DFT results

Within DFT (LDA), Nb3Co3Ni5 (Cm) (remark: doubtful: it includes the strain energy of another functional's geometry) is found to have a mixing energy relative to Nb3Co8 and Nb3Ni8 in the C2/m structure of 6.605 meV per atom. Within DFT-r2SCAN, the (110) zinc-blende NbN surface (film thickness 10.1 Å) is found to have a work function φ of 4.2 eV. Experiment gives NbN (phase not stated) a work function of 3.92 eV. The (10-10) surface of ScAl2N3 (P-3m1) (9.1 Å film) was studied in DFT-PBE, where its electron affinity equals 2.8 eV. A neutral O vacancy (V_O) (site 5 of 6) in MgZn2O3 (P3m1) (periodic cell with 36 atoms) was studied in DFT-PBEsol, where its computed maximum bandgap in the neighbourhood of the Fermi energy equals 1.463 eV and its computed gap between the highest occupied and lowest unoccupied levels equals 1.463 eV. Measurements on MgZn2O3 (alloy, P63mc) find a band gap of 3.99 eV (film, optical transmission). A neutral Al-on-Sc antisite in C15 ScAl2 (Fd-3m) (24-atom cell) was studied in DFT-PBEsol, where its electronic density of states near the Fermi level (within about 0.4 eV) equals 0.517 states/eV per atom. Within DFT (LDA), a 2D slab of orthorhombic As (1L nanosheet) is found to have an electron affinity of 4.1 eV. the (101) tetragonal BaFe2As2 surface (film thickness 11.2 Å) was studied in MACE-MPA-0 (machine-learned potential), where its surface energy equals 1.0 J/m^2. A S-on-As substitution (S_As) (next to 6 Ir and 3 Sc) in ScIrAs (P-62m) (11.1% S-doped) was studied in vdW-DF-cx, where its electronic density of states near the Fermi level (within about 0.4 eV) equals 0.419 states/eV per atom. the (010) M'-type YTaO4 surface (film thickness 16.3 Å) was studied in DFT-PBE, where its electron affinity equals 3.5 eV. the (100) Fe2Ni surface (C2/m) (film thickness 18.4 Å) was studied in DFT-PBEsol, where its average nearest-neighbor distance ⟨dNN⟩ equals 2.438 angstrom, its height difference between the highest and lowest nuclei in the film equals 16.46 angstrom and its minimum distance between any two atoms equals 2.407 angstrom. Within DFT-r2SCAN, the (100) Th2CoN3 surface (Immm) (film thickness 5.3 Å) (remark: doubtful: it includes the strain energy of another functional's geometry) is found to have a surface energy of 2.5 J/m^2. Within PBE0, a S-on-Cl substitution (S_Cl) in Na3OCl (Pm-3m) (1 of 8 replaced) (remark: doubtful: the k-mesh, or the interpolation on it, may be too coarse) is found to have a computed maximum bandgap in the neighbourhood of the Fermi energy of 3.143 eV and a computed gap between the highest occupied and lowest unoccupied levels of 1.154 eV. Within PBE+D3, the (111) antifluorite Li2Se surface (Fm-3m) (film thickness 6.9 Å) is found to have a surface energy of 0.5 J/m^2. Within DFT-r2SCAN, ZnCdO2 (P4/mmm) is found to have a ρ_calc of 7.528 g cm⁻³, an average nearest-neighbor distance ⟨dNN⟩ of 2.258 angstrom, a mean Cd–neighbor distance (6 nearest neighbors) of 2.262 angstrom and a mean Zn–neighbor distance (6 nearest neighbors) of 2.262 angstrom. Within PBE+D3(BJ), a sheet of CuSnO2 (P4mm) (1 layer) (remark: doubtful) is found to have an electronic density of states near the Fermi level (within about 0.2 eV) of 0.253 states/eV per atom. A S-on-P substitution (S_P) (next to 6 Mn and 3 Ni) in MnNiP (P-62m) (1 of 9 replaced) was studied in DFT-PBEsol, where its electronic density of states near the Fermi level (within about 0.4 eV) equals 0.676 states/eV per atom, its electron spin polarization in an energy window around EF equals -42.95 %, its net μ_spin per cell equals 19.79 μB and its highest spin magnetic moment among all atomic sites equals 2.139 μB.